La4P3 (space group I-43d) was studied in DFT-PBEsol, where its volumetric mass density equals 6.16 g/cc and its electronic density of states at the Fermi level N(EF) equals 0.98 per eV per atom.

Within r²SCAN+rVV10, Li2SrPb (space group Fm-3m) is found to have a shear modulus μ of 22 GPa and a Young modulus of 53.3 GPa.

Within r²SCAN+U, LiFeSi2O6 (space group C2/c) is found to have a volume per atom of 10.5 Å³/atom. When it is measured, the volume is 10.39 Å³/atom (diffraction).

V2OCl2 (space group I4/mmm) was studied in r²SCAN+rVV10, where its formation enthalpy equals -1.75 eV/atom.